Computed values

monoclinic YNiMn2O6 (space group Pc) | DFT (r2SCAN) | volume: 10 Å³/atom
orthorhombic RbNaCdSe2 (space group Cccm) | r²SCAN+rVV10 | volume: 29 Å³/atom
cubic double perovskite Sr2AlSbO6 | DFT (r2SCAN) | volume: 12 Å³/atom
TmIr3B2 (space group P6/mmm) | DFT (r2SCAN) | volume: 13 Å³/atom
monoclinic iron tellurate (space group Cm) | r²SCAN+rVV10 | volume: 11 Å³/atom [lab value: Fe2TeO6 (P42/mnm): volume 10.71 Å³/atom (diffraction)]
Li3Al2H8(BH4) (space group P21) | DFT (r2SCAN) | volume: 12 Å³/atom
MgHfPt2Bi2 (space group I-42d) | DFT (r2SCAN) | volume: 23 Å³/atom
monoclinic cuprous sulfide (space group C2/c) | DFT (r2SCAN) | volume: 16 Å³/atom [lab value: Cu2S (P43212): volume 15.02 Å³/atom (diffraction)]
rhombohedral ordered PbHf0.5Ti0.5O3 (space group R3m) | hybrid DFT (HSE06) | volume: 13 Å³/atom
orthorhombic LaZrAs4 (space group Pmn2_1) | DFT (r2SCAN) | volume: 22 Å³/atom
LuInS2 (space group R-3m) | DFT (r2SCAN) | volume: 25 Å³/atom
monoclinic Mn2Fe3VO8 (space group C2/m) | r²SCAN+U | volume: 11 Å³/atom